Computed values

Compound  Space group  System  Functional  Result  experiment
trigonal ordered Sn0.125Ge0.625Si0.25  P3m1  arsenic dopant on a silicon site (site 3 of 4), 6.25% As-doped  DFT-PBEsol  lattice constant a 4.031 Å; lattice constant c 26.64 Å; mean distance from the doped site to its 4 nearest neighbours 2.528 Å; change in volume per atom 0.421 %  -
tetragonal NpS2  P4/nmm  antimony dopant on a sulfur site (5-fold site), 6.25% Sb-doped  DFT-PBEsol  lattice constant a 3.915 Å; lattice constant c 7.452 Å; mean distance from the doped site to its 5 nearest neighbours 2.963 Å; change in volume per atom 3.018 %  -
trigonal HfSc3C2Sb2  P3m1  lutetium dopant on a scandium site (site 2 of 3), 1-in-12 replacement  DFT-r2SCAN  lattice constant a 3.428 Å; lattice constant c 14.10 Å; mean distance from the doped site to its 3 nearest neighbours 2.372 Å; change in volume per atom 0.737 %  -
tetragonal Cu2BeSiS4  I-42m  cobalt dopant on a copper site, 1-in-10 replacement  DFT-r2SCAN  lattice constant a 5.002 Å; lattice constant c 10.60 Å; mean distance from the doped site to its 4 nearest neighbours 2.250 Å; change in volume per atom -0.113 %  -
tetragonal ordered Hf0.2Zr0.6Ti0.2N  I4mm  oxygen dopant on a nitrogen site (next to 1 Hf, 1 Ti and 4 Zr), 4% O-doped  DFT-r2SCAN  lattice constant a 3.195 Å; lattice constant c 22.61 Å; mean distance from the doped site to its 6 nearest neighbours 2.335 Å; change in volume per atom 0.065 %  -
tetragonal Fe4MnHf5  P4/mmm  -  DFT-r2SCAN  lattice constant a 3.126 Å; lattice constant c 15.69 Å; density 12.69 g/cm³; mean distance to the nearest neighbour 2.700 Å; shortest distance between two atoms 2.686 Å  -
tetragonal Ni2Pd3CoFe6  P4mm  copper dopant on a palladium site (site 3 of 3), 16.7% Cu-doped  DFT-r2SCAN  lattice constant a 2.655 Å; lattice constant c 21.11 Å; mean distance from the doped site to its 12 nearest neighbours 2.653 Å; change in volume per atom -1.245 %  -
monoclinic ZnCdGeO4  Cm  -  DFT-r2SCAN  lattice constant a 17.03 Å; lattice constant b 3.205 Å; lattice constant c 6.077 Å; β of the conventional cell 98.28 °  -
hexagonal MoW2TaN4  P-6m2  oxygen dopant on a nitrogen site (next to 3 Mo and 3 W), 1-in-16 replacement  DFT-r2SCAN  lattice constant a 2.874 Å; lattice constant c 11.58 Å; mean distance from the doped site to its 6 nearest neighbours 2.332 Å; change in volume per atom 1.273 %  -
wurtzite-derived Zn2PN3  -  tin dopant on a phosphorus site, 1-in-6 replacement  DFT-r2SCAN  lattice constant a 9.441 Å; lattice constant b 5.489 Å; lattice constant c 5.032 Å; mean distance from the doped site to its 4 nearest neighbours 2.010 Å; change in volume per atom 4.057 %  -
scheelite WCaO4  -  lead dopant on a calcium site, 25% Pb-doped  DFT-HSE06  lattice constant a 5.330 Å; lattice constant c 11.58 Å; mean distance from the doped site to its 8 nearest neighbours 2.582 Å; change in volume per atom 4.153 %  -
tetragonal Co2SmGe2  I4/mmm  -  DFT-PBEsol  lattice constant a 3.931 Å; lattice constant c 10.27 Å; density 8.652 g/cm³; mean distance to the nearest neighbour 2.467 Å; shortest distance between two atoms 2.311 Å  a = 4.008, c = 10.14 Å (single crystal, 295 K, single-crystal X-ray diffraction)